Calculated properties

compound, space group, system, functional, remark, result, lab value
CuNi9O10, "P-1, no. 2", (120) surface, r2SCAN+U, -, E_ads(H) on an anion 0.01 eV, -
CdZn4Te4Se, "Imm2, no. 44", neutral cadmium vacancy (VCd), r2SCAN+rVV10, -, net moment change per monovacancy (ΔM_vac) 0.00 μ_B, -
YZr2N3, "I4/mmm, no. 139", (110) surface, DFT (r2SCAN), "on (110), O next to Y, H to N", H2O dissociated-state energy with the fragments next to each other (r2SCAN meta-GGA) -1.16 eV, -
CdAlBiTe, "R3m, no. 160", (10-14) surface, r2SCAN+rVV10, -, surface energy per unit area 0.58 J m-2, -
SrGaAlTe4, "I222, no. 23", -, hybrid DFT (HSE06), -, calculated band gap 1.46 eV, -
chalcopyrite lithium indium telluride, "I-42d, no. 122", start: r²SCAN, G0W0 from r2SCAN, -, minimum direct gap from r²SCAN-based G₀W₀ 2.72 eV; direct QP gap minus fundamental QP gap (G_0W_0 from r2SCAN) 0.00 eV, "band gap = 1.5 eV (tetragonal, direct)"
BiOS, Cmce, -, DFT (r2SCAN), -, ρ_calc 7.76 g/cm^3; energy above the lowest-energy combination of other phases 123 meV atom⁻¹; cohesive energy (E_coh) 3.52 eV atom⁻¹, -
HoIr, "Pm-3m, no. 221", -, revTPSS, -, cell volume per atom 19.1 A^3/atom, volume = 19.36 Å³/atom (diffraction)
W5Ge3, "I4/mcm, no. 140", (001) surface, DFT (r2SCAN), -, surface energy per unit area 1.66 J m-2, -
LiNdGeO4, "Pbcn, no. 60", -, hybrid DFT (HSE06), 4f moments left out, net magnetization 0.00 μ_B/atom, -
La2RhSi, "Amm2, no. 38", -, r2SCAN+rVV10, -, net magnetization 0.00 μ_B/atom, -
Lu11Y12HfO26(O2)11, P1, -, DFT (r2SCAN), -, ρ_calc 7.28 g/cm^3; energy above the lowest-energy combination of other phases 40 meV atom⁻¹; cohesive energy (E_coh) 6.54 eV atom⁻¹, -
InCrO3, "R-3, no. 148", -, DFT (r2SCAN), -, shear modulus of elasticity 85 GPa; tensile modulus 224 GPa, -
CaZr4Se8, "R-3m, no. 166", -, r2SCAN+rVV10, -, cell volume per atom 25.9 A^3/atom, -
Mo3MnB4, "Pm, no. 6", (012) surface, RPBE, -, DFT (RPBE) adsorption energy for H* -0.486 eV; *CO adsorption energy ΔE from RPBE -1.32 eV; relative adsorption energy Ead(H) − Ead(CO) at the RPBE level 0.84 eV, -
Sr2P2S6, P21/c, -, hybrid DFT (HSE06), -, calculated band gap 4.29 eV, -
Mo3Al2C, P4132, (110) surface, RPBE, -, DFT (RPBE) adsorption energy for N* -0.96 eV, -
wurtzite boron phosphide, -, -, hybrid DFT (HSE06), -, Nv*K* for holes (HSE06) 1.2; hole mass mh along the lowest-mass direction with the HSE06 hybrid functional 0.40 m_0; HSE06 hole effective mass along the heaviest direction 0.56 m_0; HSE06 minimum direct VB1–VB2 splitting near the VBM 0.03 eV; assured hole complexity factor calculated with the HSE06 hybrid functional 1.2; assured hole density-of-states effective mass (HSE06) 0.50 m_0, -
L-Mg2NF, -, -, hybrid DFT (HSE06), -, calculated minimum vertical gap between the valence and conduction bands 3.68 eV; ρ_calc 3.10 g/cm^3; energy above the lowest-energy combination of other phases 6 meV atom⁻¹, "density = 3.07 g/cm³ (tetragonal, X-ray density, powder X-ray diffraction)"
K5AgO2Se, P4/mmm, -, r2SCAN+rVV10, -, cell volume per atom 27.8 A^3/atom, -
Fe4AlGe, "C2/m, no. 12", (31-2) surface, DFT (r2SCAN), -, E_ads(O) from r2SCAN -1.02 eV; E_ads(C) from r2SCAN 2.67 eV; E_ads(C) − E_ads(O) (r2SCAN) 3.685 eV, -
BaThN2, "P63/mmc, no. 194", -, r2SCAN+rVV10, -, calculated band gap 0.62 eV, -
tetragonal spinel lithium zinc niobate, -, -, r2SCAN+rVV10, -, net magnetization 0.00 μ_B/atom, -
Zr3TaSe8, "R-3m, no. 166", -, DFT (r2SCAN), -, bulk modulus B0 26 GPa, -
BeCdGe2As4, I-4, -, hybrid DFT (HSE06), -, calculated minimum vertical gap between the valence and conduction bands 1.11 eV; calculated Eg (with SOC) 0.90 eV, -
Li2BaTe2, "Pnma, no. 62", -, DD-RSH-CAM with spin-orbit coupling, -, calculated DD-RSH-CAM minimum direct gap minus fundamental gap 0.00 eV, -
MgWF6, R-3, -, r2SCAN+U, the magnetic order is undecided, site magnetic moment (max.) 0.96 μ_B; volume magnetization μ0M 0.22 T; energy by which FM order is favored over the best competing order 0.0 meV per magnetic atom, -
orthorhombic calcium titanate, -, no spin, DFT (r2SCAN), -, ΔHf -3.45 eV atom⁻¹, "CaTiO3 (Pnma): formation enthalpy = -1661 kJ/mol (298 K, Kubaschewski's thermochemical tables)"
GdAg3Se3, R-3, -, DFT (r2SCAN), -, site magnetic moment (max.) 6.98 μ_B; volume magnetization μ0M 0.00 T; energy by which FM order is favored over the best competing order -3 meV per magnetic atom, -
Zr6PdZn, "I4/mmm, no. 139", -, DFT (r2SCAN), -, cell volume per atom 20.9 A^3/atom, -
Cu3Ir3S8, "R-3m, no. 166", (0001) surface, DFT (r2SCAN), -, surface energy per unit area 0.58 J m-2, -
YSbSe3, "P21/m, no. 11", -, HSE06+D3, -, calculated band gap 1.24 eV, -